First-principles data

At the self-consistent phonons (a learned potential corrected by r²SCAN, on DFT's structure as the potential relaxed it when warm) level, chalcopyrite ZnSnAs<sub>2</sub> (temperature: 300) shows a static frequency of the softest supercell mode at room temperature from SCPH with an r2SCAN-corrected MLIP of 36 cm-1, a static ω of the softest cell-doubling phonon (T = 300 K, SCPH, r²SCAN-corrected ML potential) of 50 cm-1, a static-limit frequency of the softest q = 0 optical phonon at room temperature from SCPH with a machine-learned force field corrected to r²SCAN of 64 cm-1, a static frequency of the lowest zone-center optical phonon, if polar, at room temperature (SCPH, r2SCAN-corrected potential) of 64 cm-1, a lattice anharmonicity σ for thermal plus zero-point displacements at room temperature by SCPH with an r2SCAN-corrected machine-learning force field of 0.19 and a V(300 K) from SCPH with an ML potential corrected to r²SCAN of 25.48 Å^3/atom. Experimentally, ZnSnAs2 (I-42d) has a volume of 25.04 Å³/atom (diffraction).